DFT results

1. HZn₂AsO₅ (space group P1̄, No. 2): r2SCAN D_calc 4.573 g/cm3, average nearest-neighbor distance ⟨dNN⟩ 1.599 Å, lattice constant a 5.624 Å, length of lattice vector b 5.819 Å, lattice parameter c 6.746 Å, mean As–neighbor distance (4 nearest neighbors) 1.701 Å; vs measured: density = 4.55 g/cm³ (paradamite, measured specific gravity), a = 5.657 Å (single crystal, single-crystal X-ray diffraction, on the paper's own axes)
2. GaIn₂AsSb₂(0 1 0) surface (space group Imm2, No. 44), 19.9 Å thick: MACE-MPA-0 (machine-learned potential) surface energy σ 0.38 J/m²
3. ferroelectric LN(112̄0) surface, 5.2 Å thick: LDA electron affinity (EA) 3.08 eV; vs measured: LiNbO3 (R3c): electron affinity = 1.5 eV
4. AlGa₂InAs₄ (space group Cm, No. 8): PBEsol (remark: doubtful: it includes the strain energy of another functional's geometry) formation enthalpy -0.29 eV atom⁻¹
5. Cu₃InO₂(0001) surface (space group R3̄m, No. 166), 13.0 Å thick: PBEsol electron affinity (EA) 4.13 eV
6. NbWSi₄ (space group I4₁/amd, No. 141): PBE N(E) within ~0.4 eV of EF 0.266 states/eV per atom
7. Si₃GeO₈ (space group R3̄, No. 148), point defect Sb_Si, substitution level 1/6: PBE (remark: doubtful: the moment doesn't fit the electron count, so bands are partly filled on this k-mesh) calculated largest spacing between adjacent energy levels near the Fermi level 1.411 eV, calculated energy separation between the highest filled and lowest empty states 0.000 eV
8. Al₅N₂P₂As(112̄0) surface (space group R3m, No. 160), 5.4 Å thick: RPBE (remark: doubtful: it includes the strain energy of another functional's geometry) surface energy σ 0.54 J/m²
9. silicon dioxide (SiO₂) (space group P2₁, No. 4), (1 0 0) face, 4.4 Å thick: HSE06@PBE electron affinity (EA) 2.36 eV; vs measured: SiO2 (amorphous): electron affinity = 0.9 eV (300 K, approximate)
10. Li2CaGeO4 (space group I-42m), (100) surface, 10.3 Å film: HSE06@PBE electron affinity (EA) 3.03 eV
11. alpha-quartz germania(0001) surface, 7.6 Å thick: HSE06@PBE VBM depth below vacuum 9.62 eV
12. Sn3Ge3N8 (space group Pm): r2SCAN calculated largest spacing between adjacent energy levels near the Fermi level 1.168 eV, calculated energy separation between the highest filled and lowest empty states 1.168 eV
13. Co₃PdSi₈ (space group Cmmm, No. 65), neutral point defect Va_Si (next to 4 Co and 6 Si), simulation box of 24 atoms: r2SCAN N(E) within ~0.4 eV of EF 0.351 states/eV per atom
14. Al₃GaO₆ (space group R3, No. 146), neutral point defect Va_Al (site 3 of 3), simulation box of 70 atoms: PBEsol net spin magnetization integrated over the cell 3 μ_B, maximum local spin moment 0.232 μ_B
15. Al₂NP(112̄0) surface (space group R3m, No. 160), 8.6 Å thick: HSE06+D3(BJ) VBM depth below vacuum 5.43 eV
16. CdSiCTe(112̄0) surface (space group R3m, No. 160), 7.8 Å thick: LDA VBM depth below vacuum 5.34 eV